Simulation summary

Task: estimate the CHGNet 0.3.0 (machine-learned potential) result for Sr4MgHf3O10 (space group I-4m2).
Answer: softest optical mode frequency at q = 0 (negative if unstable) -43.80 cm⁻¹

Task: estimate the r²SCAN+D3(BJ) result for AlB3N3As (space group Pmm2) (on the lattice of AlB3N3P).
Answer: computed minimum direct band gap 0.968 eV

Q: What does r²SCAN+D3(BJ) give for zinc-blende ZnS (space group F-43m)?
A: The computed minimum direct band gap is 2.803 eV.
When ZnS (F-43m) is measured, the band gap is 3.6 eV (sphalerite).

Q: What does MACE-MPA-0 (machine-learned potential) give for HfSi2O6 (space group C2)?
A: The average volume per atom is 16 Å³ per atom.

Task: estimate the MACE-MPA-0 (machine-learned potential) result for Th2Pd (space group I4/mcm).
Answer: formation energy from the elements -0.5 eV per atom

Q: What does r2SCAN give for nickel trialuminide (space group Imm2)?
A: The D(E) averaged from about 0.2 eV below to about 0.2 eV above EF is 0.370 states/eV per atom and the mean Fermi velocity ⟨vF⟩ is 7.224 10⁵ m/s.

Task: estimate the PBEsol result for MgCd3S2Se2 (space group Amm2) (+1.2% biaxial strain in the (010) plane).
Answer: cell parameter a 4.236 Å, lattice parameter b 8.253 Å, length of lattice vector c 11.93 Å, theoretical density 4.649 g/cm^3, mean nearest-neighbour distance 2.532 Å and minimum first-shell distance around Se 2.586 Å

Q: What does WC give for GaAl2As3 (space group P3m1) (+2.4% biaxial strain in the (0001) plane) (remark: without LO-TO splitting)?
A: The highest-frequency Γ mode without LO–TO splitting is 363 cm⁻¹.

Task: estimate the r2SCAN result for Zr2AlC MAX phase (space group P63/mmc) (+1% uniaxial strain along [0001]).
Answer: cell parameter a 3.313 Å, length of lattice vector c 14.72 Å, theoretical density 5.254 g/cm^3, mean nearest-neighbour distance 2.492 Å, minimum first-shell distance around Zr 2.297 Å and largest Zr–ligand distance in the first coordination shell 2.297 Å
As measured, unstrained Zr2AlC (P63/mmc) has a = 3.32, c = 14.56 Å and a density of 5.3 g/cm³ (theoretical density from lattice parameters).

Task: estimate the PBEsol result for tantalum diarsenide (space group C2/m) (+1.6% biaxial strain in the (010) plane).
Answer: largest Ta–ligand distance in the first coordination shell 3.340 Å and out-of-plane strain ε⊥ for the (010) orientation -0.998 %

Task: estimate the r2SCAN result for AgScO2 (space group I41/amd).
Answer: effective mass of electrons 0.38 m_0

Q: What does PBEsol give for W3Zr2N5 (space group R-3m)?
A: The computed energy gap is 0.0 eV.

Task: estimate the PBE result for ordered Ga0.2Al0.8P (space group Imm2) (-1% uniaxial strain along [010]).
Answer: average volume per atom 21 Å³ per atom

Q: What does rev-vdW-DF2 give for ScGe2SbTe5 (space group P3m1) (-1% biaxial strain in the (0001) plane)?
A: The cell parameter a is 4.172 Å, the length of lattice vector c is 17.20 Å, the theoretical density is 6.085 g/cm^3, the mean nearest-neighbour distance is 2.921 Å, the minimum first-shell distance around Te is 2.878 Å and the largest Te–ligand distance in the first coordination shell is 3.257 Å.

Task: estimate the PBEsol result for cubic double perovskite Sr2CaWO6.
Answer: computed minimum direct band gap 2.845 eV
In experiments on Sr2CaWO6 (P21/c), the band gap is 3.6 eV (powder, diffuse reflectance).

Q: What does MACE-MPA-0 (machine-learned potential) give for Pb3ZrTi2O9 (space group Pm)?
A: The softest optical mode frequency at q = 0 (negative if unstable) is 38.98 cm⁻¹.